Computed values

Experiment gives unstrained GaN (P63mc) a volume of 11.52 Å³/atom (diffraction). Calculations on cubic gallium(III) nitride (+3% [111] uniaxial strain) with PBEsol yield a volume of 12 Å³/atom.

With PET-OMAD-S (machine-learned potential), we obtain for Sc3Se [Cmcm] a volume of 20 Å³/atom.

Calculations on MoVTi₂C₄ [R3m] with SevenNet-l3i5 (machine-learned potential) yield a volume of 10 Å³/atom.

Calculations on Zn₂Ag₂Cu₂Y [Imm2] with PBEsol yield a volume of 16 Å³/atom.

With EAM (force field), we obtain for Cu₂AuMg [I-4m2] a volume of 16 Å³/atom.

With r²SCAN, we obtain for PtTi₆As₂ [P-62m] a volume of 16 Å³/atom.

Calculations on Al₃In₂As₅ [I-4m2] with PBEsol yield a volume of 25 Å³/atom.

As measured, CdS (P63mc) has a volume of 25.12 Å³/atom (diffraction). With PET-OMAD-S (machine-learned potential), we obtain for wurtzite cadmium sulphide a volume of 25 Å³/atom.

With sX-LDA, we obtain for B₃PAsSb [P3m1] (P = 8 GPa) a volume of 13 Å³/atom.

Calculations on GaInB₂As₄ [Amm2] with AM05 yield a volume of 19 Å³/atom.

With r²SCAN, we obtain for Ag₅Ti [P4/mmm] (remark: doubtful: a missing or small moment may come from starting with too little spin, or none) a volume of 17 Å³/atom.

With AM05, we obtain for magnesium germanium nitride (MgGeN₂) [R3m] a volume of 12 Å³/atom.